Calculated properties

According to DFT (r2SCAN), Sc3Zn3N in Fd-3m has a formation energy of -0.92 eV per atom.
According to DFT (r2SCAN), Fe15 Ga1 Ge4 in R3̄m has a formation energy of -0.02 eV per atom.
According to DFT (r2SCAN), ilmenite-type ZnMnO₃ has a formation energy of -1.89 eV per atom.
According to DFT (r2SCAN), Fe1 Ge1 Ni6 in Fm3̄m has a formation energy of -0.16 eV per atom.
At the hybrid DFT (HSE06) level, strontium carbide-I shows a formation energy of -0.01 eV per atom. In experiments on it, the formation enthalpy is -18 kcal/mol (298 K).
At the DFT (r2SCAN) level, rubidium metaphosphate in P2₁/c shows a formation energy of -2.45 eV per atom. Experimentally, RbPO3 (P21/c) has a formation enthalpy of -1237 kJ/mol (298.15 K, National Bureau of Standards evaluation of decomposition pressures).
According to DFT (r2SCAN), Mg3HgTe4 in I-42m has a formation energy of -0.84 eV per atom.
According to r2SCANh, lanthanum oxysulfate in C2/c has a formation energy of -2.99 eV per atom.